Calculated properties

crystal, space group, system, observed, method, theoretical Eg^dir [eV]
trigonal ordered MoS1.25Se0.75, P3m1, -, -, HSE06@PBE, 1.179
PbBiO2Cl, Cmcm, "-3% biaxial strain in the (100) plane, other dimensions held", "PbBiO2Cl (Cmcm): optical gap 2.45 eV (at an unstated temperature, by diffuse reflectance, on a powder)", HSE06@PBE, 2.837
As4Se3S3, -, sheet, -, GGA-PBE, 2.122
rhombohedral BiAsSeTe2, R3m, at the lattice parameters of BiSbSeTe2, -, HSE06 hybrid DFT, 0.301
cubic perovskite CsPbF3, -, "(001) plane strained biaxially by +1.5%, remaining dimensions unchanged", -, HSE06@PBE, 4.091
rhombohedral Au6CdZrSe6, R3, -, -, WC+SOC, 0.513
B4 MgO, -, at the lattice parameters of ZnO, "unstrained MgO (magnesia, Fm-3m): band gap 7.8 eV", B3LYP, 5.841
LaTaO4, P-4m2, -, -, DFT-LDA, 2.586